DFT results

monoclinic Ti-Rh-Al compound TiRh2Al5 (Cm)
functional: PET-OMAD-S (machine-learned potential)
volume: 15 Å³/atom

triclinic GeHgLi2S3Se (P1), P1 chemical order, 67% hetero-pairs
functional: DFT-HSE06
volume: 22 Å³/atom

Cd5OTe4 (I-4m2), -1.2% uniaxial strain along [001]
functional: SevenNet-0+D3(BJ) (machine-learned potential)
remark: doubtful: it relaxed to a cell whose proportions differ from the given one's by over 8%
volume: 30 Å³/atom

cubic Cs2F6Si (Fm-3m), biaxially strained by -1% in the (111) plane
functional: BLYP
volume: 21 Å³/atom
expt.: unstrained Cs2F6Si (Fm-3m): volume = 19.52 Å³/atom (diffraction)

CaNb2S6 (C2/m)
functional: DFT-PBEsol
volume: 24 Å³/atom

monoclinic barium aluminum titanium oxide BaAl2TiO6 (P2_1/c), under an applied pressure of 2.5 GPa
functional: rigid-ion Morse (force field)
volume: 12 Å³/atom

tetragonal silver copper aluminum sulfide AgCuAl2S4 (I-42m), biaxially strained by +0.5% in the (001) plane
functional: DFT-PBEsol
volume: 19 Å³/atom

hexagonal B2CaLaNi6Pt2 (P6/mmm), biaxially strained by +1% in the (0001) plane
functional: PET-OMat-S (machine-learned potential)
volume: 14 Å³/atom